DFT results

According to r2SCAN+rVV10, FeCuBr2I2 [No. 1] ((010) in-plane biaxial strain of +1%) (remark: doubtful: it relaxed to a cell whose proportions differ from the given one's by over 8%) has a calculated electronic band gap of 0.83 eV.
At the r²SCAN level, WYO4 [No. 88] (6 GPa) shows an electronic density of states near the Fermi level (within about 0.4 eV) of 0.526 states/eV per atom.
According to LDA (VWN), SnAu [No. 11] has an electronic density of states near the Fermi level (within about 0.2 eV) of 0.406 states/eV per atom and an avg. Fermi velocity vF of 9.549 10⁵ m/s.
According to SevenNet-l3i5 (machine-learned potential), InGa6Sb3As4 [R3m] has a G_VRH of 21.38 GPa, an E_VRH of 55.46 GPa, an elastic stiffness constant C11 of 75.65 GPa, an elastic stiffness constant C12 of 30.50 GPa, an elastic stiffness constant C13 of 28.81 GPa and an elastic stiffness constant C33 of 82.38 GPa.
At the MACE-MPA-0 (machine-learned potential) level, SnAu2Lu [No. 225] shows a formation energy from the elements of -0.64 eV/atom.
According to GGA-PBEsol, tungsten trioxide [No. 221] (5 GPa) (remark: doubtful) has a harmonic average of the effective mass of holes over crystal directions of 1.675 m₀.
At the r2SCAN+D3(BJ)-ATM level, C16H4I4N4 [No. 2] shows a volume per atom of 15.2 Å^3/atom.
At the GGA-PBEsol level, CuSnO2 [No. 11] shows a formation energy from the elements of -0.92 eV/atom.
According to HSE, Sc4C3 [No. 220] ((110) in-plane biaxial strain of -2.4%) has a calculated Eg^dir of 0.892 eV, a strain energy of 12.73 meV/atom and an average of the two in-plane principal stresses (tension taken as positive) of -6.521 GPa.
At the AM05 level, GaIn2Mg3Ba3 [No. 189] (remark: doubtful) shows an electronic density of states near the Fermi level (within about 0.2 eV) of 0.897 states/eV per atom.
According to HSE06+BSE, TaAl2LiO6 [No. 148] has a binding energy of the first direct exciton of 1.267 eV, a lowest bright exciton energy of 4.907 eV and a n_BSE(589 nm) of 2.055.
At the GGA-PBEsol level, ZnBa2F6 [No. 139] shows a conduction-band effective mass of 0.56 m₀.
At the GLLB-SC level, silver bifluoride [No. 194] (+2.4% biaxial strain in (0001), no Poisson relaxation) (remark: doubtful: the differences between the cells may be largely numerical noise or rounding) shows a harmonic average of the effective mass of holes over crystal directions of 4.966 m₀.
According to HSE, Ir8AgAu [P2/m] has a volume per atom of 14.6 Å^3/atom.
According to GGA-PBEsol, HfCo2NiSi5 [P3m1] (+0.8% uniaxial strain along [0001]) has a calculated electronic band gap of 0.00 eV.
At the AM05 level, aluminum arsenide ((001) in-plane biaxial strain of -3%) shows a volume per atom of 22.3 Å^3/atom. In experiments on unstrained AlAs (F-43m), the volume is 22.67 Å³/atom (diffraction).
At the revTPSS level, HfMnRhNi [F-43m] shows a volume per atom of 14.6 Å^3/atom.
At the HSE level, BaCa2Al [Cmcm] shows a formation energy from the elements of -0.11 eV/atom.
At the GGA-PBEsol level, PbTaNO2 [P4mm] shows a min. optical phonon freq. at Γ (imag. as negative) of -75.96 cm-1, a mean clamped-ion dielectric constant of 8.727 and a directionally averaged long-wavelength refractive index of 2.954.
At the optB86b-vdW+U level, Mn3Na2Cl8 [No. 166] (magnetic moments in a 120° arrangement) shows a net magnetization of 0.00 μB/atom.
At the GGA-PBEsol level, YAg2Ga2 [I4/mmm] (on the lattice of YAg2Si2) shows an electronic density of states near the Fermi level (within about 0.2 eV) of 0.551 states/eV per atom.
According to r2SCAN+D3(BJ), C31H27NO [No. 1] has a calculated Eg^dir of 2.172 eV.
According to PET-OMAD-S (machine-learned potential), Y5SiS4 [No. 87] has a min. optical phonon freq. at Γ (imag. as negative) of 105.3 cm-1.
According to r²SCAN, Nb3VC2N2 [No. 156] has a lattice constant a of 2.958 Å, a unit cell dimension c of 11.24 Å, a crystal density of 7.442 g cm⁻³ and a mean nearest-neighbour distance of 2.184 Å.